{"compound": "IrCu3 intermetallic", "space_group": "No. 139", "method": "SOGGA", "cell volume per atom [Å³/atom]": 12}
{"compound": "gold tin antimonide (AuSnSb2)", "space_group": "No. 65", "system": "at 1 gigapascals", "method": "DFT-r2SCAN", "cell volume per atom [Å³/atom]": 25}
{"compound": "AuCl (gold(I) chloride)", "space_group": "No. 141", "system": "(001) in-plane biaxial strain of -1.5%", "method": "MACE-MPA-0 (machine-learned potential)", "cell volume per atom [Å³/atom]": 29}
{"compound": "Cs3RbAg2Bi2 intermetallic", "space_group": "No. 6", "method": "DFT-r2SCAN", "cell volume per atom [Å³/atom]": 43}
{"compound": "GeSnS2", "space_group": "C2/m", "method": "DFT (LDA)", "cell volume per atom [Å³/atom]": 21}
{"compound": "BeSnPAs", "space_group": "No. 24", "method": "DFT-PBEsol", "cell volume per atom [Å³/atom]": 21}
{"compound": "Pd4AuIn", "space_group": "C2/m", "system": "at 6 GPa", "method": "DFT-r2SCAN", "cell volume per atom [Å³/atom]": 16}
{"compound": "lithium thorium lead selenide (Li2ThPbSe4)", "space_group": "No. 10", "method": "PET-MAD-S 1.6 (machine-learned potential)", "cell volume per atom [Å³/atom]": 25}
{"compound": "scandium sulfide (Sc2S)", "space_group": "No. 186", "method": "DFT-PBEsol", "cell volume per atom [Å³/atom]": 20}
{"compound": "CaIn2Bi", "space_group": "C2/m", "method": "PET-OMat-S (machine-learned potential)", "cell volume per atom [Å³/atom]": 29}
{"compound": "GeSi2", "space_group": "I-4m2", "system": "-1.2% uniaxial strain along [001]", "method": "GFN1-xTB (tight binding)", "cell volume per atom [Å³/atom]": 23}
{"compound": "CsYW2O8", "space_group": "P-3m1", "method": "PET-MAD-S 1.6 (machine-learned potential)", "cell volume per atom [Å³/atom]": 21}
{"compound": "Ba3B2Sn3O12", "space_group": "No. 189", "method": "SevenNet-0 (machine-learned potential)", "cell volume per atom [Å³/atom]": 14}
{"compound": "CaHgNi4 intermetallic", "space_group": "No. 216", "method": "HSEsol", "remark": "doubtful: the cells may be in different spin or electronic states, so their differences needn't come from the stated change", "cell volume per atom [Å³/atom]": 14}
{"compound": "TiMo2 intermetallic", "space_group": "No. 227", "method": "DFT-PBEsol", "cell volume per atom [Å³/atom]": 16}
{"compound": "Ga2NP", "space_group": "Pmn21", "method": "DFT-r2SCAN", "cell volume per atom [Å³/atom]": 15}
{"compound": "indium aluminum nitride (In2AlN3)", "space_group": "No. 6", "method": "DFT-PBEsol", "cell volume per atom [Å³/atom]": 14}
{"compound": "AlSiS", "space_group": "No. 166", "system": "at 4 gigapascals", "method": "PET-OMAD-S+D3(BJ) (machine-learned potential)", "cell volume per atom [Å³/atom]": 19}
{"compound": "Sr2ZnO2Br2", "space_group": "No. 12", "system": "(100) in-plane biaxial strain of +1%", "method": "DFT-PBEsol", "cell volume per atom [Å³/atom]": 22}
{"compound": "ReSTe", "space_group": "No. 187", "experiment": "ReSTe (F-43m): volume 21.19 Å³/atom (diffraction)", "method": "r²SCAN+rVV10", "cell volume per atom [Å³/atom]": 21}
{"compound": "Ir2Co4AlGa5 intermetallic", "space_group": "No. 139", "method": "optPBE-vdW", "cell volume per atom [Å³/atom]": 13}
{"compound": "HgBe3S2Te2", "space_group": "No. 160", "method": "DFT-HSE06", "cell volume per atom [Å³/atom]": 22}
{"compound": "titanium gallium tantalum carbide (TiGaTa2C4)", "space_group": "No. 10", "method": "HSEsol", "cell volume per atom [Å³/atom]": 10}
{"compound": "BaPd3Ga2 intermetallic", "space_group": "No. 191", "method": "BEEF-vdW", "cell volume per atom [Å³/atom]": 20}